At the PET-OMat-S+D3(BJ) (machine-learned potential) level, TiO2 in No. 137 (on the lattice of ZrO2) (remark: without LO-TO splitting) shows a highest Γ-point phonon frequency of 554 cm⁻¹. When unstrained TiO2 (rutile, P42/mnm) is measured, the highest zone-centre phonon is 826 cm⁻¹ (single crystal, B2g mode).
According to PBE, Mg3TiNi2 in No. 227 has a V/N of 16.3 Å³/atom.
According to GFN1-xTB (tight binding), Ga6P4SbAs in No. 6 (-3.6% biaxial strain in the (001) plane, other dimensions held) has an E(ε) − E(0) of 33.48 meV/atom and an average in-plane stress (tensile positive) of -6.877 GPa.
According to PBE, ordered Zr0.75Ti0.25O2 in No. 38 (-0.5% uniaxial strain along [100]) has a calculated lowest direct bandgap of 2.841 eV.
At the PET-OMat-S (machine-learned potential) level, MgCdZn2O4 in No. 38 shows a lowest zone-centre optic mode frequency (negative when imaginary) of 53.15 cm⁻¹.
According to optB86b-vdW, GeCSe4 in No. 9 has a m_e* of 1.26 m_e.
According to PBEsol, MnZnS2 in No. 8 has a crystal density of 3.921 g/cm³, a ⟨d_NN⟩ of 2.306 Å, a lattice constant a of 6.482 Å, a lattice parameter b of 3.813 Å, a c-axis length of 6.673 Å and a lattice angle β of the conventional cell of 108.7 degrees.
At the PBEsol level, BaSc2B2O7 in No. 155 shows an E_f of -3.03 eV/atom.
At the MS2 level, Ba2PTaO6 in No. 123 shows a density of states N(E) averaged over approximately E_F ± 0.2 eV of 0.047 states/eV per atom.
According to PET-OMat-S (machine-learned potential), AlTaO4 in No. 15 (remark: doubtful) has a lowest zone-centre optic mode frequency (negative when imaginary) of 158.9 cm⁻¹.
According to MACE-MPA-0 (machine-learned potential), Fe3IrPt3Ni5 in Pmmm has a V/N of 12.9 Å³/atom.
At the PBEsol level, 1T-LiTiS2 in P-3m1 shows a V/N of 15.3 Å³/atom. Experimentally, it has a volume of 16.03 Å³/atom (diffraction).